According to r2SCAN+rVV10, AlBiSeCl4 (I-4, no. 82) has a volume per atom of 28.3 Å3/atom. In the lab, it shows a volume of 28.73 Å³/atom (diffraction).
At the DFT-HSE06 level, NbLi8O6 (P-1, no. 2) shows a theoretical bandgap of 1.95 eV.
According to DFT-r2SCAN, AlPtCa (Pnma, no. 62) has a resistivity × MFP, worst axis of 35.3 ×10⁻¹⁶ Ω m².
At the r2SCAN shifted to the HSE06 gap level, ZnSr2H6 (P-3m1, no. 164) shows a RI (long-wavelength limit) of 2.18, a clamped-ion dielectric permittivity ε(∞) of 4.74, an optical constant n at 589 nm of 2.28, a long-wavelength Δn of 0.041, a double refraction for 589 nm light of 0.047 and a direct-transition absorption onset at α = 1 × 10⁴ cm⁻¹ of 3.49 eV.